First-principles data

Task: estimate the rev-vdW-DF2 result for CaBaH2I2 [P4mm].
Answer: net magnetic moment μ 0.00 μB/atom

Task: estimate the PBEsol result for Ir2Lu2B [Immm].
Answer: crystal density 14.65 g cm⁻³ and electronic density of states at the Fermi level N(EF) 0.45 per eV per atom

Task: estimate the r2SCAN+rVV10 result for InCaBr3 [Cmcm].
Answer: mean atomic volume 31.7 Å³ per atom

Task: estimate the r2SCAN+rVV10 result for PdLi2Se2 [Cmc21].
Answer: ΔEf -0.93 eV/atom

Q: What does r²SCAN give for PbAu8Si [P-42m]?
A: The net magnetic moment μ is 0.00 μB/atom.

Q: What does a learned potential, quasi-harmonic to first order, on a structure that the potential relaxed and DFT didn't give for W2Te3O15 [R-3c]?
A: The axial thermal expansivity (1/c)(dc/dT) at 300 K from an ML potential is 1.6 ppm/°C.

Task: estimate the r2SCAN+rVV10 result for RbBr3 [Cmc21].
Answer: mean atomic volume 35.9 Å³ per atom

Q: What does r2SCAN+rVV10 give for SnTe [R-3m]?
A: The mean atomic volume is 33.6 Å³ per atom.
In experiments on SnTe (Fm-3m), the volume is 31.45 Å³/atom (diffraction).